First-principles data

Within DFT-HSE06, NaSnI3 (space group Pnma) is found to have a volume of 39.7 Å³/atom.
Within r²SCAN+rVV10, RbCu2TaSe4 (space group Ama2) is found to have a volume of 26.1 Å³/atom. As measured, it has a volume of 26.66 Å³/atom (diffraction).
cubic gallium arsenide was studied in r²SCANh, where its volume equals 22.6 Å³/atom. Measurements on it find a volume of 22.59 Å³/atom (diffraction).
Nb2SiS4F3 (space group Cm) was studied in vdW-DF3-opt2, where its volume equals 20.1 Å³/atom.